First-principles data

In experiments on Li2ZnGeS4 (Pc), the volume is 19.84 Å³/atom (296 K, diffraction).
Task: estimate the hybrid DFT (HSE06) result for Li2ZnGeS4 (space group I-42m, #121).
Answer: mean atomic volume 20 Å³ per atom

Q: What does RS-DDH give for C10H24P2O4 (space group C2/m, #12)?
A: The calculated E_gap is 6.8 eV.

Q: What does hybrid DFT (HSE06) give for Ba6Ni5O15 (space group R32, #155)?
A: The calculated E_gap is 2.4 eV.

Task: estimate the DFT (LDA) result for CI3F3Si (space group C2/m, #12) (remark: doubtful: it includes the strain energy of another functional's geometry).
Answer: E_form -1.2 eV per atom